DFT results

[r²SCAN+rVV10] Cu3AgMo2Te8 in F222: density = 6.149 g/cm³, mean distance to the nearest neighbour = 2.573 Å, lattice constant a = 11.50 Å, lattice constant b = 11.81 Å, lattice constant c = 12.03 Å, mean distance from Cu to its 6 nearest neighbours = 2.672 Å
[mBEEF] β-As2Te3 in R-3m, Ag substituting for As, 1 in 14 (remark: doubtful: it includes the strain energy of another functional's geometry): substitution energy = 0.33 eV
[r²SCAN] LaYRhCu, (110) slab, t ≈ 10 Å, outermost La atoms replaced with Sc: work function = 3.13 eV
[GGA-PBEsol] Hf5NbIn2 in I4/mmm: computed band gap = 0.00 eV
[HSE] Hf8C4N in R-3m, Bi substituting for Hf (3-fold site), 1 in 16: density of states within about 0.4 eV of the Fermi level = 0.315 states/eV per atom
[SOGGA11] CsMnAs in P4/nmm, Li_Mn center, 1/8 substitution (remark: doubtful: it includes the strain energy of another functional's geometry): substitution energy = -0.60 eV
[r²SCAN] (10-10)-oriented Sc3Rh4Cu surface in R-3m, d_slab = 3.8 Å: surface energy = 1.98 J/m2
[r²SCAN] SrMg2InGe in I4mm: density of states within about 0.4 eV of the Fermi level = 0.253 states/eV per atom
[GGA-PBEsol] Sr2GaNbO6 in I4/m (remark: without LO-TO splitting): highest zone-center phonon frequency = 817 cm-1
[r²SCAN] BaSc2Se4O12 in P-1, neutral Se interstitial, 38-atom cell, from the pure elements: formation energy = 2.49 eV
[r²SCAN] (101)-oriented Nb4VRu surface in P4/mmm, d_slab = 9.0 Å: density of states within about 0.2 eV of the Fermi level = 0.876 states/eV per atom
[r²SCAN] MgInAlTe4 in I-4, Hf_In center, 1/5 substitution: lattice constant a = 6.230 Å, lattice constant c = 12.41 Å, mean distance from the doped site to its 4 nearest neighbours = 2.775 Å, change in volume per atom = 0.333 %
[HSE] HfSnGe2O8 in C2/m, S_O center (next to 1 Ge, 1 Hf and 1 Sn), 1/24 substitution (remark: doubtful): substitution energy = 4.97 eV
[r²SCAN] (110)-oriented MoRh2Al surface in P4/mmm, d_slab = 7.9 Å: mean distance to the nearest neighbour = 2.529 Å, distance between the film's outermost nuclei = 6.387 Å, shortest distance between two atoms = 2.475 Å
[B3PW91] InBiTe in Pnma, Sb_Te center, 12.5% Sb substitution (remark: doubtful): computed widest gap near the Fermi level = 0.798 eV, net spin moment of the cell = 0.000 μB, largest spin moment on one atom = 0.000 μB
[rVV10] Cu2Sb2S5 in C2/m, two-dimensional crystal, layer number N = 1: work function = 5.96 eV
[r²SCAN] CsAgPbF6 in P312, Ga_Pb center, 25% Ga substitution (remark: doubtful: two programs disagree under PBEsol): net spin moment of the cell = 1 μB
[HSE] (010)-oriented La3Co2Ga3 surface in C2/m, d_slab = 6.5 Å: work function = 3.27 eV
[DFT-LDA] Sb4STe5 in C2/m, two-dimensional crystal, 2 ML: electron affinity = 4.68 eV
[HSE] (11-20)-oriented CoNiCu6 surface in P3m1, d_slab = 6.2 Å: work function = 4.20 eV
[r²SCAN+rVV10] Ag5Cu in P-3m1, Mn_Cu center, 1/4 substitution (remark: doubtful): substitution energy = -0.31 eV
[DFT-LDA] (110)-oriented WFe2Al surface in P4/mmm, d_slab = 16.1 Å (remark: doubtful: it includes the strain energy of another functional's geometry): surface energy = 2.80 J/m2
[r²SCAN+D3(BJ)] Ba2AgSbO6 in I4/m, neutral Sb vacancy, 50-atom cell: net spin moment of the cell = 3 μB, largest spin moment on one atom = 0.597 μB
[HISS] (001)-oriented Cu2HfSSe2 surface in C2/m, d_slab = 19.9 Å: electron affinity = 3.52 eV
[M08-HX] Cu2GaAlO4 in Pmma: computed widest gap near the Fermi level = 6.598 eV, computed gap between filled and empty levels = 6.598 eV; vs measured: CuAl0.5Ga0.5O2 (alloy, R-3m): band gap = 2.84 eV (optical absorption)
[MACE-MPA-0 (machine-learned potential)] Ni3GeSi2 in P21/m, neutral Ge_Ni center (next to 2 Ge, 4 Ni and 4 Si), 24-atom supercell, elemental reference states: formation energy = 2.65 eV
[HSEsol] (110)-oriented YAlO3 surface in Pmc21, d_slab = 11.8 Å: ionization energy = 7.08 eV
[r²SCAN] Tl3FeCl5 in Fmmm: largest spin moment on one atom = 3.469 μB
[HSE] SrMgHfZrSb4 in P-1 (remark: doubtful): density of states within about 0.4 eV of the Fermi level = 0.174 states/eV per atom
[DFT-LDA] (100)-oriented Sc2Si3 surface in Fdd2, d_slab = 6.7 Å: computed band gap = 0.00 eV
[AM05] (100)-oriented CaMgIn surface in Pnma, d_slab = 7.7 Å: surface energy = 0.86 J/m2
[r²SCAN] La2NiCdSb4 in P-4m2, neutral Ni_Sb center (site 2 of 3), cell size N_atoms = 32: mean outward shift of the defect site's first shell of neighbours = -0.151 Å, largest shift of a host atom = 0.335 Å